Computed values

crystal & space group & case & functional & result & measured \\
\hline
hexagonal NaNbS$_{2}$ & P6$_{3}$/mmc, No. 194 & - & PBE & lowest optical-branch frequency at the BZ center (negative for an imaginary mode) 51.90 cm^-1 & - \\
tetragonal Ba$_{3}$TaTi$_{2}$O$_{9}$ & P4/mmm, No. 123 & - & PBE & mean atomic volume 13.6 Å³ per atom & - \\
trigonal GaAlN$_{2}$ & P3m1, No. 156 & biaxially strained by +1.5% in the (0001) plane & PBE & computed direct gap E$_{g}$,dir 2.560 eV & - \\
Sc2TaNbSe6 & R3 & +1% biaxial strain in the (0001) plane & SevenNet-0 (machine-learned potential) & mean atomic volume 23.2 Å³ per atom & - \\
BiSbS$_{3}$ & - & two-dimensional crystal & PBEsol & nearest-neighbor distance averaged over all atoms 2.651 Å; distance between the outermost atomic planes 6.535 Å; cell parameter a 3.916 Å; cell length b 6.865 Å; first-shell ⟨d⟩ at the S site 2.804 Å & - \\
δ-MoN & P63mc & - & PBE & mean atomic volume 10.2 Å³ per atom & volume 10.01 Å³/atom (diffraction) \\
tetragonal IrPtAl$_{2}$ & P4/mmm, No. 123 & - & SevenNet-0 (machine-learned potential) & lowest optical-branch frequency at the BZ center (negative for an imaginary mode) 37.41 cm^-1 & - \\
hexagonal CoCu & P-6m2, No. 187 & - & PBEsol & density ρ 9.241 g/cm³; nearest-neighbor distance averaged over all atoms 2.467 Å; cell parameter a 2.467 Å; c-axis length 4.177 Å; mean Cu-site bond distance (CN = 12) 2.497 Å & - \\
orthorhombic Ni$_{8}$Ge$_{3}$Si & Imm2, No. 44 & - & r²SCAN & mean atomic volume 11.3 Å³ per atom & - \\
orthorhombic MnCoB$_{2}$ & Amm2, No. 38 & - & PBE & magnetic moment per atom 0.45 μB/atom & Co0.5Mn0.5B (alloy, Pnma): saturation moment per atom 0.4245 μB (VSM) \\
WReSe$_{4}$ & - & two-dimensional crystal & PBE & D(E) averaged from about 0.2 eV below to about 0.2 eV above E$_{F}$ 0.368 states/eV per atom & - \\
rhombohedral LaMnO$_{3}$ & R-3c, No. 167 & - & PBE & density ρ 6.592 g/cm³; nearest-neighbor distance averaged over all atoms 2.088 Å; cell parameter a 5.605 Å; c-axis length 13.44 Å; mean Mn-site bond distance (CN = 6) 2.004 Å & density 6.785 g/cm³ (trigonal R-3c, polycrystal, XRD Rietveld), a = 5.528, c = 13.345 Å (perovskite, R-3c, XRD Rietveld refinement) \\